Formula & Symmetry & Method & B0 [GPa] & measured \\
\hline
Ba2La3Si7 & P-62m & r2SCAN meta-GGA & 59 & - \\
Co2Rb5O4 & #2 & r2SCAN meta-GGA & 28 & - \\
InSnF5 & Immm & r2SCAN meta-GGA & 67 & - \\
B19 VPt & Pmma & r2SCAN meta-GGA & 223 & - \\
AlPt2Hf2Sb & #122 & r2SCAN meta-GGA & 151 & - \\
InCu2RuY4 & #166 & r2SCAN meta-GGA & 80 & - \\
FeNi2Pt & P4/mmm & r2SCAN meta-GGA & 220 & - \\
ordered W0.75Mo0.25Se2 & #187 & r2SCAN+rVV10 & 52 & - \\
Sn2MnBaSe4 & #63 & r2SCAN+rVV10 & 48 & - \\
IrNi2Hf & #123 & r2SCAN meta-GGA & 223 & - \\
TbNaSi2O6 & #2 & r2SCAN meta-GGA & 77 & - \\
Fe2CuAl2 & R-3m & r2SCAN meta-GGA & 144 & - \\
PtNiLa2Si4 & #38 & r2SCAN meta-GGA & 113 & - \\
ordered LaSb0.8As0.2 & #139 & r2SCAN+rVV10 & 59 & - \\
CaPb2O2Br2 & C2/m & r2SCAN+rVV10 & 30 & - \\
Ca2N & #164 & r2SCAN+rVV10 & 37 & Ca2N (R-3m): bulk modulus = 45 GPa (synchrotron powder XRD in a diamond-anvil cell at room temperature) \\
MgRu2Si & Cmcm & r2SCAN meta-GGA & 164 & - \\
IrF3 & #167 & r2SCAN meta-GGA & 67 & - \\
SnAlAgSe4 & #82 & r2SCAN+rVV10 & 35 & - \\
Ca6P3N & R-3 & r2SCAN+rVV10 & 44 & - \\
NiCu5Au6 & Immm & r2SCAN meta-GGA & 162 & - \\
RhRu6Ta5 & #71 & r2SCAN meta-GGA & 274 & - \\
cubic TaYBa2O6 & - & r2SCAN meta-GGA & 151 & bulk modulus = 157 GPa (powder, synchrotron X-ray diffraction in a diamond anvil cell) \\
Pd6NbCa & #123 & r2SCAN meta-GGA & 147 & - \\
Au3AgLa2Si4 & #115 & r2SCAN meta-GGA & 111 & - \\
SnPd4Sc3 & #123 & r2SCAN meta-GGA & 125 & - \\
MnAl2 & Cmmm & r2SCAN meta-GGA & 94 & - \\
MoNi2 & Cmcm & r2SCAN meta-GGA & 258 & - \\
V2ZrBaO8 & #164 & r2SCAN meta-GGA & 70 & - \\
V2TiBi6O16 & #5 & r2SCAN meta-GGA & 59 & - \\
Al2ZrHf2 & #127 & r2SCAN meta-GGA & 118 & - \\
CuNaCs2F6 & #225 & r2SCAN meta-GGA & 43 & - \\